First-principles data

Q: What does HISS give for the Cs2InCrI6(110) surface (Fm-3m) (film thickness 8.3 Å) (remark: not the ground state)?
A: The maximum atom-resolved spin moment is 3.394 Bohr magnetons.

Task: estimate the DFT (r2SCAN) result for Hf2IrAl8 (P4/mmm).
Answer: average volume per atom 16.8 Å^3/atom

Q: What does DFT (r2SCAN) give for PbGeN6Br2 (Pm) (remark: doubtful: the cell and its end members may not have kept one structure)?
A: The ΔH_mix relative to PbN3Br (P21/m) and GeN3Br (P21/m) is 17.18 meV per atom.

Q: What does OFR2 give for V2Ru2Ga (Cmcm)?
A: The calculated Eg is 0.00 eV.

Q: What does r²SCAN+D3(BJ)-ATM give for a substitutional F impurity at the O site in ilmenite cadmium metastannate (R-3) (1 of 24 replaced) (remark: doubtful: it includes the strain energy of another functional's geometry)?
A: The ΔE_sub is -0.19 eV.

Task: estimate the DFT (r2SCAN) result for the (001) surface of NbNiAs (Pnma) (14.4 Å film).
Answer: E_vac − EF 4.02 eV

Task: estimate the DFT (r2SCAN) result for a substitutional K impurity at the La site in Mg9LaY2 (R-3m) (1 of 4 replaced).
Answer: cell length a 6.092 Å, unit-cell parameter c 29.63 Å, average bond length at the dopant site (20 nearest neighbors) 3.898 Å and ΔV_atom/V_atom 1.108 %

Task: estimate the hybrid DFT (HSE06) result for the (0001) surface of Mg4PdZn2 (R-3m) (7.2 Å film) (remark: doubtful).
Answer: mean density of states in a window of roughly ±0.2 eV centred on EF 0.300 states/eV per atom

Q: What does PBEsol+U+SOC give for thortveitite-type indium disilicate?
A: The calculated widest gap in the density of states around EF is 2.937 eV and the calculated HOMO-LUMO gap is 2.937 eV.

Task: estimate the DFT (r2SCAN) result for the (100) surface of SrCuCrAs2 (I-4m2) (6.0 Å film).
Answer: magnetic moment 0.60 μ_B/atom

Task: estimate the PET-OMat-S (machine-learned potential) result for Hf3PAs (Cmcm) (remark: doubtful: it relaxed to a cell whose proportions differ from the given one's by over 8%).
Answer: E_f -0.82 eV atom⁻¹

Task: estimate the DFT (r2SCAN) result for the YMoO3(100) surface (Pnma) (film thickness 11.8 Å) (remark: not the ground state).
Answer: magnetic moment 0.60 μ_B/atom

Q: What does vdW-DF3-opt1 give for the ordered Sr0.5Ca2.5Mg2(110) surface (P4/mmm) (film thickness 11.1 Å)?
A: The calculated Eg is 0.00 eV.

Q: What does DFT (PBEsol) give for the (001) surface of HfGe (Fm-3m) (16.1 Å film)?
A: The E_vac − EF is 4.42 eV.

In the lab, MnB2 (P6/mmm) shows an ordered moment of 2.6 μB (powder, for Mn, neutron diffraction).
Task: estimate the DFT (PBEsol) result for AlB2-type manganese diboride (P6/mmm).
Answer: mean density of states in a window of roughly ±0.4 eV centred on EF 0.268 states/eV per atom and maximum atom-resolved spin moment 2.150 Bohr magnetons

Q: What does PET-OMat-S+D3(BJ) (machine-learned potential) give for RhTeBr (P3m1)?
A: The average volume per atom is 24.2 Å^3/atom.